- hexagonal Mn₃Sn in P6₃/mmc: DFT (PBEsol) volume 13.2 Å3/atom; vs measured: volume 15.77 Å³/atom (diffraction)
- AlSiO3 in P-31m, +1% biaxial strain in the (0001) plane: G0W0+BSE lowest direct exciton binding energy 0.976 eV, energy of the first bright exciton 7.161 eV, 589 nm refractive index with excitonic contributions included 1.734
- tetragonal PdNiSb₄ in P4/mmm: SevenNet-l3i5 (machine-learned potential) formation energy -0.16 eV per atom
- tetragonal BaSr₂MgSb₂O in I4mm: DFT (r2SCAN) computed band gap 1.32 eV
- CrAlF6 in Fm-3m, on the lattice of MoAlF6: DFT (r2SCAN) mean NN distance 1.884 angstrom, mean distance between the chromium site and the 6 closest atoms 1.977 angstrom
- hexagonal Ni₃N, uniaxially strained by +1% along [1-100]: hybrid DFT (HSE06) mean density of states in a window of roughly ±0.2 eV centred on EF 0.327 states/eV per atom
- tetragonal Ti₂Ag₃ in I4/mmm, at 15 GPa: DFT (PBEsol) net spin moment 0.22 μB per atom
- cubic LiAl₂ in Fm-3m: PET-OMat-S (machine-learned potential) longitudinal sound velocity vl (polycrystalline) 5.149 km s⁻¹, polycrystalline shear wave velocity 1.041 km s⁻¹, θD from the mean sound velocity 136.2 K
- UPd2Ga2 in I4/mmm: hybrid DFT (HSE06) computed band gap 0.00 eV
- Ca3SiO in Imma, +2% uniaxial strain along [100]: DFT (LDA) strain energy per atom 3.256 meV/atom, axial stress under uniaxial loading (tensile positive) 2.655 GPa
- orthorhombic BAlPSb in Pmm2: WC (remark: doubtful: it includes the strain energy of another functional's geometry) energy relative to the ordered P-4m2 structure 11.72 meV/atom
- orthorhombic Fe₃PtPdNi₇ in Pmmm: PBEsol+SOC net spin moment 1.13 μB per atom